Computed values

a hybrid's calculation of manganese's light (HSE06 ΔSCF on r2SCAN+U's structure, scaled to measurement) predicts that PbCdBr4 (space group P2/c) has an energy of Mn²⁺'s emission of 2.01 eV.
a hybrid's calculation of manganese's light (HSE06 ΔSCF on r2SCAN+U's structure, scaled to measurement) gives Mg2CdS3 (space group C2/m) (ion: Mn2+, site: Cd) an energy of Mn²⁺'s emission of 1.95 eV.
a hybrid's calculation of manganese's light (HSE06 ΔSCF on r2SCAN+U's structure, scaled to measurement) gives La2MgGeO6 (space group R-3) an energy of Mn²⁺'s emission of 1.6 eV.
a hybrid's calculation of manganese's light (HSE06 ΔSCF on r2SCAN+U's structure, scaled to measurement) predicts that tetragonal BeZnSe2 (space group I-42d, tetragonal) has an energy of Mn²⁺'s emission of 2.09 eV.